When the (0001) surface plane of hexagonal Na₃Sb in P6₃/mmc (14.2 Å thick film) is calculated with DFT-PBE (remark: doubtful: it includes the strain energy of another functional's geometry), the surface energy is 0.26 J/m2.
We ran PET-OMat-S (machine-learned potential) on NiCoFe₂ in Cmcm and found that its Voigt–Reuss–Hill shear modulus is 60.48 GPa, its Young's modulus (Voigt–Reuss–Hill average) is 163.1 GPa, its Poisson's ratio (Hill) is 0.348, its speed of sound (longitudinal, polycrystalline) is 5.589 km s⁻¹, its transverse wave speed c_T in a polycrystalline solid is 2.696 km s⁻¹ and its Debye characteristic temperature from elastic data is 400.4 K.
When the (010) surface plane of Pt₃TeSSe₄ in Cm (5.7 Å thick film) is calculated with DFT-PBEsol, the density of states N(E) averaged over approximately E_F ± 0.2 eV is 0.455 states/eV per atom.
When a (001) film of RuPt4 (about 14 Å thick ({110} on the underlying cubic axes), with Pd for the outermost Pt) is calculated with DFT-PBE, the electron work function is 4.40 eV.
We ran DFT-r2SCAN on the (110) surface plane of chalcopyrite GaCuS₂ in I4̄2d (5.6 Å thick film) and found that its CBM depth below vacuum is 4.44 eV.
Experimentally, MgH2O2 (P-3m1) has a volume of 8.20 Å³/atom (diffraction). When brucite MgH2O2 in P-3m1 is calculated with SevenNet-0+D3(BJ) (machine-learned potential), the mean atomic volume is 8.1 Å^3/atom.
When the (10-10) surface of PdNi in R-3m (3.8 Å film) is calculated with DFT (LDA) (remark: doubtful: it includes the strain energy of another functional's geometry), the surface energy is 2.53 J/m2.
When a two-dimensional crystal of rhombohedral Bi₂Se₃ (3 layers thick) is calculated with optB88-vdW, the CBM depth below vacuum is 5.34 eV.
We ran DFT-PBE on a two-dimensional crystal of VNb₂Mo₃S₁₂ (remark: doubtful) and found that its density of states N(E) averaged over approximately E_F ± 0.4 eV is 0.466 states/eV per atom.
We ran PET-MAD-S 1.6 (machine-learned potential) on the (010) surface of Sc2InN3 in Immm (4.5 Å film) and found that its surface energy is 1.18 J/m2.
When HfO2 (P21/c) is measured, the band gap is 5.7 eV (monoclinic). We ran DFT-PBEsol on monoclinic HfO₂ in P2₁/c and found that its theoretical largest energy gap near the Fermi level is 4.038 eV and its theoretical energy separation between the highest filled and lowest empty states is 4.038 eV.
When the (11-20) surface of In2NAs in P3m1 (3.9 Å film) is calculated with PET-MAD-S 1.6 (machine-learned potential), the surface energy is 0.32 J/m2.
When a neutral Zn-on-Sn antisite in spinel Zn2SnO4 in Fd-3m (28-atom cell) is calculated with TPSS (remark: doubtful), the total spin magnetic moment of the cell is 2 Bohr magnetons and the highest spin magnetic moment among all atomic sites is 0.220 Bohr magnetons.
When a neutral Sn self-interstitial in SnZrHf₂O₈ in Fmm2 (24-atom supercell, referenced to the pure elements) is calculated with DFT-r2SCAN, the formation enthalpy is 9.80 eV.
We ran WC on CsSrBr3 in Pnma (remark: doubtful: it includes the strain energy of another functional's geometry) and found that its ΔH_f is -2.33 eV atom⁻¹.
We ran DFT-PBEsol on Cd₄Mg₄S₄Te₃Se in Imm2 and found that its mean atomic volume is 27.5 Å^3/atom.